Calculations on FeIrPt6 (space group I4/mmm) (+2% biaxial strain in the (001) plane, other dimensions held) with PBEsol yield a magnetization M of 0.56 μB per atom.
Calculations on URhAl (space group P-62m, No. 189) with r2SCAN (remark: doubtful) yield a volume per atom of 18.8 Å3/atom. Experimentally, it has a volume of 18.79 Å³/atom (diffraction).